Simulation summary

1. TaWC2 [No. 123], +2.4% isotropic strain within the (100) plane: GGA-PBE cell volume per atom 11 A^3/atom
2. GaAlAsSb [No. 156]: PET-MAD-S 1.6 (machine-learned potential) cell volume per atom 26 A^3/atom
3. Ti2Fe12Ni9Si6 [No. 225]: GGA-PBE cell volume per atom 12 A^3/atom
4. SrWO4 (strontium tungstate) [No. 88], at a pressure of 6 GPa: r²SCAN cell volume per atom 14 A^3/atom
5. SnGe2 [No. 187]: GGA-PBE cell volume per atom 28 A^3/atom
6. RuCo2NiSi8 [No. 65], +2% isotropic strain within the (001) plane: GGA-PBEsol cell volume per atom 13 A^3/atom
7. TlAlZr2O6 [No. 38]: GGA-PBEsol cell volume per atom 18 A^3/atom
8. ZrNiAl [P-62m], -3% biaxial strain in the (0001) plane: PET-MAD-S 1.6 (machine-learned potential) cell volume per atom 16 A^3/atom
9. montroydite (HgO) [Pnma]: PBE+D3(BJ) cell volume per atom 17 A^3/atom [expt.: volume 16.07 Å³/atom (diffraction)]
10. Ti (titanium) [No. 229]: GGA-PBEsol cell volume per atom 17 A^3/atom [expt.: volume 17.68 Å³/atom (298 K, diffraction)]
11. rutile TiO2 [P42/mnm], -1% uniaxial strain along [001]: GFN1-xTB (tight binding) cell volume per atom 9 A^3/atom [expt.: unstrained TiO2 (P42/mnm): volume 10.41 Å³/atom (diffraction)]
12. GaAl3P2Sb2 [No. 115], +2% isotropic strain within the (001) plane: SevenNet-l3i5 (machine-learned potential) cell volume per atom 25 A^3/atom
13. Sb2Te3 (antimony(III) telluride) [No. 166]: PBE+D3(BJ) cell volume per atom 31 A^3/atom [expt.: volume 31.24 Å³/atom (diffraction)]
14. RbCaInP2 [P-4m2], +2.4% biaxial strain in the (001) plane: MACE-MPA-0 (machine-learned potential) cell volume per atom 36 A^3/atom
15. NaCaLaCl6 [P312]: AM05 cell volume per atom 28 A^3/atom
16. InGaSbAs3 [No. 156]: GGA-PBE cell volume per atom 29 A^3/atom
17. LuInTa2O8 [No. 3], +1.5% isotropic strain within the (001) plane: PET-OMat-S+D3(BJ) (machine-learned potential) cell volume per atom 13 A^3/atom
18. PtNi3Ge2Si2 [No. 99], -2% isotropic strain within the (001) plane: GGA-PBE cell volume per atom 13 A^3/atom
19. Eu3MnAg5 [No. 148]: PBE+U cell volume per atom 25 A^3/atom
20. B1 rubidium chloride: DFT-LDA cell volume per atom 32 A^3/atom [expt.: volume 35.60 Å³/atom (diffraction)]
21. Sc2GaN3 [No. 164], -2.25% isotropic strain within the (0001) plane: GGA-PBE cell volume per atom 11 A^3/atom
22. monoclinic indium germanate, at a pressure of 6 GPa: revPBE cell volume per atom 13 A^3/atom [expt.: In2Ge2O7 (C2/m) at ambient pressure: volume 12.54 Å³/atom (diffraction)]
23. MgZn2O3 [Imm2], +1.6% biaxial strain in the (001) plane: PET-OMAD-S (machine-learned potential) cell volume per atom 12 A^3/atom
24. fcc cobalt: DFT-LDA cell volume per atom 10 A^3/atom [expt.: volume 11.13 Å³/atom (diffraction)]
25. Pb2FeNbO6 [No. 123], -1.5% isotropic strain within the (100) plane: GGA-PBEsol cell volume per atom 12 A^3/atom
26. Zr2V2WRe [No. 12]: GGA-PBEsol cell volume per atom 17 A^3/atom
27. AlScTa2O8 [No. 3], +1% [001] uniaxial strain: SevenNet-l3i5 (machine-learned potential) cell volume per atom 11 A^3/atom
28. BaSrTiSnO6 [No. 47], at a pressure of 5 GPa: GGA-PBE cell volume per atom 13 A^3/atom
29. ordered Sn0.2Si0.8C [No. 160], +1.5% isotropic strain within the (0001) plane: GGA-PBEsol cell volume per atom 12 A^3/atom
30. tetragonal TiRh, +2.4% isotropic strain within the (001) plane: PW91 cell volume per atom 15 A^3/atom [expt.: unstrained TiRh (P4/mmm): volume 14.60 Å³/atom (diffraction)]
31. MoSeS (molybdenum sulfide selenide) [No. 164], -1.5% [11-20] uniaxial strain: PET-MAD-S 1.6+D3(BJ) (machine-learned potential) cell volume per atom 19 A^3/atom
32. BaCaTi2O6 [No. 38], -1% isotropic strain within the (001) plane: GGA-PBE cell volume per atom 12 A^3/atom